Computed values

Hf3Zr2TiC4N2 in Pmma | DFT-PBEsol | volume: 11.8 Å³/atom
hexagonal lanthanum (La) in P6/mmm, #191 | r2SCAN+rVV10 | volume: 36.2 Å³/atom [measured: La (Fm-3m): volume 37.30 Å³/atom (diffraction)]
CeAg2O3 in C2/m | DFT (r2SCAN) | volume: 17.5 Å³/atom
Hf4C3O in Pm-3m | DFT-PBEsol | volume: 12.0 Å³/atom
hexagonal Nb2 S4 Sn1 Tl1 in P-6m2, #187 | r2SCAN+rVV10 | volume: 20.6 Å³/atom
orthorhombic As2 Mg7 Te14 Zn10 in Fmm2, #42 | DFT (r2SCAN) | volume: 29.2 Å³/atom
tetragonal Mn1 Pd12 Zr3 in P4/mmm, #123 | DFT (r2SCAN) | volume: 15.7 Å³/atom
K2CaSi4O10 in P-1 | r2SCAN+rVV10 | volume: 14.9 Å³/atom
orthorhombic Hf3 Ni2 Zr3 in Amm2, #38 | DFT (r2SCAN) | volume: 19.6 Å³/atom
tetragonal Li1 Na14 in I4/m, #87 | DFT (r2SCAN) | volume: 36.6 Å³/atom
rhombohedral Ni3 Pt4 in R3, #146 | DFT (r2SCAN) | volume: 13.6 Å³/atom
hexagonal Pt3 Sc3 Zr2 in P63/mcm, #193 | DFT (r2SCAN) | volume: 19.7 Å³/atom
orthorhombic Au3 Hf1 in Pmmn, #59 | DFT (r2SCAN) | volume: 18.0 Å³/atom
tetragonal Cd1 S1 Sc1 Te1 in I4/mmm, #139 | DFT (r2SCAN) | volume: 29.0 Å³/atom
triclinic Ge3 K2 P1 S11 Sc12 in P1, #1 | DFT (r2SCAN) | volume: 21.4 Å³/atom
CrAs2 in C2/m, no spin | DFT (r2SCAN) | volume: 15.1 Å³/atom
Ni3IrGe4 in P21/m | DFT (r2SCAN) | volume: 13.9 Å³/atom
LaPtAs in P63/mmc | DFT (r2SCAN) | volume: 22.5 Å³/atom
indium(III) phosphide (InP) | r2SCAN+rVV10 | volume: 25.5 Å³/atom [measured: volume 25.03 Å³/atom (diffraction)]
tetragonal La1 O1 Sb1 Zn1 in P4/nmm, #129 | r2SCAN+rVV10 | volume: 21.1 Å³/atom
monoclinic O3 Pb1 Po1 in P21/c, #14 | DFT (r2SCAN) | volume: 17.2 Å³/atom
Ba2Ge3Si in Pnma | r2SCAN+rVV10 | volume: 29.7 Å³/atom
tetragonal La3 Zn22 in I41/amd, #141 | r2SCAN+rVV10 | volume: 16.4 Å³/atom
orthorhombic Mg1 O8 Pt2 Zn3 in Cmm2, #35 | DFT (r2SCAN) | volume: 11.1 Å³/atom